- MgCd₂STe₂ (P3m1): hybrid DFT (HSE06) formation energy per atom -0.77 eV atom⁻¹
- ordered W₀.₆Mo₀.₄S₂ (Cm), two-dimensional crystal, 1 monolayer: rVV10 formation energy per atom -0.84 eV atom⁻¹
- ordered PbSnSe₀.₅TeS₀.₅ (Pm): vdW-DF3-opt2 (remark: doubtful: it includes the strain energy of another functional's geometry) formation energy per atom -0.43 eV atom⁻¹
- MgGaAlSe2S2 (C2): PET-MAD-S 1.6 (machine-learned potential) formation energy per atom -1.15 eV atom⁻¹
- valentinite (Sb₂O₃): MACE-MPA-0 (machine-learned potential) formation energy per atom -1.50 eV atom⁻¹ [measured: formation enthalpy -708.7 kJ/mol (298 K, assessed thermochemical value)]
- ordered Ag₆Sn₀.₅Ge₀.₅SO₈ (I-4m2): PBEsol+D3(BJ) (remark: doubtful: it includes the strain energy of another functional's geometry) formation energy per atom -0.68 eV atom⁻¹
- Ge₂C₃ (Cm): vdW-DF3-opt1 (remark: doubtful: it includes the strain energy of another functional's geometry) formation energy per atom 0.62 eV atom⁻¹
- YbIr2 (Fd-3m): r2SCAN-L formation energy per atom -0.74 eV atom⁻¹
- Hf4ZrS5Se5 (Cm): r2SCAN+D3(BJ) formation energy per atom -1.72 eV atom⁻¹
- Co₃RhCu₄Al₈ (Imm2): hybrid DFT (HSE06) (remark: doubtful: it includes the strain energy of another functional's geometry) formation energy per atom -0.43 eV atom⁻¹
- ordered Ta₁.₅Nb₀.₅IrAl₃ (P3m1): BEEF-vdW formation energy per atom -0.59 eV atom⁻¹
- CuAgSb2S4 (Pmn21): LAK (remark: doubtful: it includes the strain energy of another functional's geometry) formation energy per atom -0.33 eV atom⁻¹